Computed values

rodolicoite (FePO4)
functional: B3LYP
remark: not the ground state
maximum site-projected spin moment: 4.139 μB
observed: FePO4 (Pnma): ordered moment = 4.15 μB (for Fe, at 2 K, by neutron diffraction, on a powder)

trigonal HfSSe (space group P3m1, #156)
functional: PBE+D3(BJ)
isotropic shear modulus μ (Hill approximation): 27.36 GPa
Young's modulus (Voigt–Reuss–Hill average): 66.26 GPa
elastic stiffness constant C11: 132.3 GPa
elastic stiffness constant C12: 25.56 GPa
elastic stiffness constant C13: 8.65 GPa

orthorhombic Mn2FeNi3 (space group Pmmm, #47), shear strain of +6.75% between the [010] and [100] directions
functional: PBEsol
net spin moment: 1.90 Bohr magnetons per atom

orthorhombic SnO2 (space group Pbcn, #60), at the lattice parameters of PbO2
functional: PBEsol
electronic DOS in a window of about ±0.4 eV centered on the Fermi energy: 0.434 states/eV per atom
isotropic shear modulus μ (Hill approximation): 64.11 GPa
Young's modulus (Voigt–Reuss–Hill average): 153.2 GPa
Poisson's ratio (Voigt–Reuss–Hill average): 0.195
longitudinal sound velocity vl (polycrystalline): 5.276 km/s
transverse acoustic velocity vT in polycrystalline form: 3.249 km/s
observed: unstrained SnO2 (P42/mnm): Young's modulus = 263 GPa (298 K), Poisson's ratio = 0.291 (polycrystal, 293 K), transverse speed of sound = 3.809 km/s (single crystal, Voigt-Reuss-Hill average of ultrasonic elastic constants); unstrained SnO2 (rutile, P42/mnm): shear modulus = 101.67 GPa (298 K, Hill average from single-crystal constants, ultrasonic pulse), longitudinal speed of sound = 7.062 km/s (298 K, Hill average from single-crystal constants, ultrasonic pulse)

tetragonal SrRuO3 (space group I4/mcm, #140), (001) in-plane biaxial strain of +0.8%
functional: MACE-MPA-0 (machine-learned potential)
cell volume per atom: 12.6 Å³/atom
observed: unstrained SrRuO3 (Pnma): volume = 12.08 Å³/atom (diffraction)

orthorhombic Ti2MoNbRu4 (space group Pmmm, #47), (100) in-plane biaxial strain of -3.6%
functional: r2SCAN
electronic DOS in a window of about ±0.2 eV centered on the Fermi energy: 0.793 states/eV per atom
strain energy Es: 51.67 meV per atom
mean in-plane normal stress in the tension-positive convention: -14.81 GPa

In2Ga2PAs3 (space group Cm)
functional: PBEsol
cell volume per atom: 24.7 Å³/atom

rhombohedral ordered InP0.5Sb0.5 (space group R3m, #160)
functional: PET-OMAD-S (machine-learned potential)
cell volume per atom: 29.8 Å³/atom

rhombohedral BiSe3 (space group R3m, #160)
functional: PBEsol
cell volume per atom: 24.6 Å³/atom

rock-salt YSe (space group Fm-3m)
functional: PET-OMAD-S (machine-learned potential)
cell volume per atom: 23.0 Å³/atom
observed: volume = 23.76 Å³/atom (diffraction)

tetragonal Ba2TiZrO6 (space group P4/mmm, #123), under 3 GPa
functional: PBE
calculated lowest direct band-gap energy E_dir: 2.083 eV

Ga3AlO6 (space group Cm), +2% biaxial strain in the (001) plane
functional: PBE
first-shell O bond distance (max.): 2.126 angstrom
perpendicular strain ε⊥ along the (001) normal: -1.051 %

hexagonal Ir6PbGe (space group P-6m2, #187)
functional: SevenNet-l3i5 (machine-learned potential)
remark: without LO-TO splitting
top zone-centre optical mode: 157 cm^-1

tetragonal Co6FeNi7 (space group P4/mmm, #123)
functional: PET-OMat-S (machine-learned potential)
lowest q = 0 optical phonon frequency ν_opt (minus sign if imaginary): 66.08 cm^-1

monoclinic YSc4N5 (space group C2/m, #12), (010) in-plane biaxial strain of -3%
functional: PBE
strain energy Es: 31.50 meV per atom
mean in-plane normal stress in the tension-positive convention: -14.21 GPa

monoclinic Al3PAsSb (space group Cm, #8)
functional: PBE+D3(BJ)
electron effective mass m*: 0.33 mₑ